Computed values

Task: estimate the GGA-PBEsol result for Ca2Cu2PAs (space group P-6m2).
Answer: DOS within ~0.2 eV of EF 0.155 states/eV per atom

Q: What does rVV10 give for C10H20N6NiO8S2 (space group P-1)?
A: The atomic volume is 9.1 Å³/atom.
In the lab, it shows a volume of 9.36 Å³/atom (293 K, diffraction).

Task: estimate the GGA-PBEsol result for MgInSnAs (space group P4mm) (remark: doubtful).
Answer: average vF 7.235 10⁵ m/s

Task: estimate the GW (G0W0 from PBEsol) result for Ag6Si2O7 (space group P2/c) (+3% uniaxial deformation along [010]).
Answer: theoretical bandgap 1.10 eV